HISS gives Rb2PbCd2Se4 (C2/m, #12) a theoretical bandgap of 2.32 eV. HISS predicts that TiMo2NbC2 (Pm) has a theoretical bandgap of 0.00 eV. HSEsol predicts that CoNiAl2 (Cm, #8) (constrained to the PtNiAl2 lattice) has a theoretical bandgap of 0.00 eV. GW (G0W0 from HSE06) gives Cs2SrZnBr6 (Fm-3m, #225) a theoretical bandgap of 5.67 eV. r²SCAN predicts that Sc3SeO2 (Immm, #71) has a theoretical bandgap of 0.00 eV. HSE gives MgTiZr2C (P4/mmm, #123) (constrained to the MgScZr2C lattice) a theoretical bandgap of 0.00 eV. GGA-PBEsol predicts that MgRuPdIn (F-43m, #216) ((111) biaxial strain, ε_∥ = -2.4%, ε_⊥ = 0) has a theoretical bandgap of 0.00 eV. r²SCAN gives Ta3PdZn2 (P4/mmm) a theoretical bandgap of 0.00 eV. SCAN0 predicts that Mg2Hg5S7 (R3m) has a theoretical bandgap of 1.75 eV. HSE predicts that CsSnBr3 (R-3c, #167) has a theoretical bandgap of 1.22 eV. revTPSS predicts that SrMgAl3 (I-4m2, #119) has a theoretical bandgap of 0.00 eV. HSE gives Ca2Al4SeS7 (Pm) a theoretical bandgap of 4.66 eV. GGA-PBEsol gives Ruddlesden-Popper Ba2ZrO4 (I4/mmm, #139) a theoretical bandgap of 2.99 eV. HSE gives CaLaRhPt (Amm2, #38) (constrained to the CaLaRhNi lattice) a theoretical bandgap of 0.00 eV. GGA-PBEsol gives LaRh3Ga2 (P6/mmm, #191) a theoretical bandgap of 0.00 eV. HSE gives SnZrICl5 (P1, #1) (remark: doubtful: this method may have relaxed the cell to another structure than the given one) a theoretical bandgap of 3.32 eV. optB88-vdW predicts that YTaAl4 (F-43m, #216) has a theoretical bandgap of 0.00 eV. evGW0@r²SCAN gives Ca3SiO5 (P-43m, #215) a theoretical bandgap of 5.62 eV. optB88-vdW gives SrBi2TiO6 (R3, #146) (at a pressure of 4 GPa) a theoretical bandgap of 2.87 eV. Measurements on unstrained ScAgO2 (R-3m) find an optical gap of 3.8 eV (powder, diffuse reflectance). GGA-PBEsol gives ScAgO2 (P6_3/mmc, #194) ((0001)-plane biaxial strain: +1%) a theoretical bandgap of 2.27 eV. HSE gives LaNiAl3 (I-4m2, #119) a theoretical bandgap of 0.00 eV. As measured, TiS2 (P-3m1) has an optical gap of 0.7 eV (C6 (CdI2 type), 298 K, near-stoichiometric, slightly Ti-rich). HSE06+D3(BJ) predicts that 1T-TiS2 (P-3m1) has a theoretical bandgap of 0.40 eV. r²SCAN+SOC predicts that ordered Si0.4375Ge0.5625 (P3m1, #156) (+0.8% [0001] uniaxial strain) has a theoretical bandgap of 0.31 eV. HSE predicts that CsHgBrI2 (P2_1/m, #11) has a theoretical bandgap of 3.12 eV.